Computed values

DFT (r2SCAN) predicts that cubic SrLaAgGe (No. 216) has an electron-phonon resistivity at 300 K of 27.8 micro-ohm cm.
WC predicts that hexagonal LaIrZn (No. 187) has an electronic density of states near the Fermi level (within about 0.2 eV) of 0.499 states/eV per atom.
Measurements on TiAg (P4/nmm) find a formation enthalpy of -3.199 kJ/mol (powder, direct synthesis calorimetry). DFT (r2SCAN) predicts that orthorhombic TiAg (No. 51) has a ΔHf of 0.04 eV per atom.
DFT (r2SCAN) predicts that tetragonal ZnHfN2 (No. 122) (+0.8% equibiaxial strain in (001)) has a total (electronic + ionic) dielectric constant of 11.4.